Calculated properties

DFT-r2SCAN gives CoNi7 (Fm-3m) a Co-site V$_{zz}$ of 0.00 ×10²¹ V/m². DFT-r2SCAN gives hexagonal FeTa$_{3}$Zr$_{2}$ (P6$_{3}$/mmc, hexagonal) an unscreened free-carrier plasma energy ħω_p of 3.20 eV, a minimum unscreened plasma energy over polarizations of 3.11 eV, an energy of the lowest-lying plasmon of 9.36 eV, a −Re(ε)/Im(ε) at a wavelength of 633 nm of 0.13, a solar absorptance at zero transmittance of 38 % and a visible light transmittance of a 10 nm film of 18 %. DFT-r2SCAN predicts that orthorhombic MgP$_{2}$ (Cmce, orthorhombic) has a splitting of the top two valence bands of 0.06 eV. DFT-r2SCAN predicts that orthorhombic Al$_{5}$Cu$_{7}$Zr (Imm2, orthorhombic) has a N_4d(E$_{F}$) of Zr in states/(eV·Zr atom) of 0.88, a N_3d(E$_{F}$) of Cu in states/(eV·Cu atom) of 0.087 and a N_3p(E$_{F}$) of Al in states/(eV·Al atom) of 0.23. r2SCAN+U predicts that tetragonal CrMnAsO$_{6}$ (P4$_{2}$nm, tetragonal) has an average Mn Bader charge of 2.06 e, an average Cr Bader charge of 1.94 e, an average As Bader charge of 2.91 e and an average O Bader charge of -1.15 e. DFT-r2SCAN predicts that trigonal SnInRh$_{4}$Ba$_{2}$ (P$\bar{3}$m1, trigonal) has an interband part of Im ε(ω) at a photon energy of 3 eV of 14 and an interband part of Im ε(ω) at a photon energy of 5 eV of 3.0. DFT-r2SCAN predicts that Y11Pd4Zn9 (Cmmm) has an Y 4d electron count per atom (filled states) of 2.4, an occupied Y 4d band centre relative to E$_{F}$ of -1.94 eV, a Pd 4d electron count per atom (filled states) of 9.3, an occupied Pd 4d band centre relative to E$_{F}$ of -3.67 eV, a Zn 3d electron count per atom (filled states) of 9.9 and an occupied Zn 3d band centre relative to E$_{F}$ of -7.19 eV. r2SCAN+U gives Fe9Ti7O24 (P1) an enthalpy of formation of -2.47 eV per atom. DFT-r2SCAN predicts that BaRhTaO6 (P312) has an electron density-of-states effective mass of 12 m0, an effective density of states in the conduction band at room temperature of 1.1e+21 cm⁻³, an E(next same-spin CB) − E(lowest CB) of 0.26 eV, a valence-band hole effective mass of 4.7 m0, a hole DOS mass m$_{dh}$ of 8.2 m0 and a N$_{V}$ (300 K) of 5.9e+20 cm⁻³. As measured, MoF5 (C2/m) has a volume of 14.65 Å³/atom (diffraction). r2SCAN+U+rVV10 predicts that monoclinic MoF$_{5}$ (C2/m, monoclinic) has a V/N of 13.3 Å^3/atom. DFT-HSE06 gives MnH₂Cl₄ (C2/m, No. 12) a calculated minimum direct band gap of 4.66 eV. DFT-HSE06 predicts that Ni2InS3 (Pc) has a calculated minimum direct band gap of 0.08 eV. DFT-r2SCAN gives rhombohedral Zn$_{16}$CrZr$_{2}$ (R3m, rhombohedral) a Zr 4d electron count per atom (filled states) of 3.8, an occupied Zr 4d band centre relative to E$_{F}$ of -1.86 eV, a Cr 3d electron count per atom (filled states) of 5.2, an occupied Cr 3d band centre relative to E$_{F}$ of -2.03 eV, a Zn 3d electron count per atom (filled states) of 10 and an occupied Zn 3d band centre relative to E$_{F}$ of -7.89 eV. r2SCAN+rVV10 predicts that monoclinic HoNd$_{2}$Tl$_{3}$S$_{6}$ (C2/m, monoclinic) has an electron band mass of 1.00 m0. DFT-r2SCAN gives cubic Rh$_{4}$Cu$_{3}$BaO$_{12}$ (Im$\bar{3}$, cubic) a bulk modulus B of 227 GPa. r2SCAN+rVV10 gives monoclinic TaS$_{3}$ (P2$_{1}$/m, monoclinic) a wavelength of the reflectance dip of 400 nm and a dip reflectance of 24 %.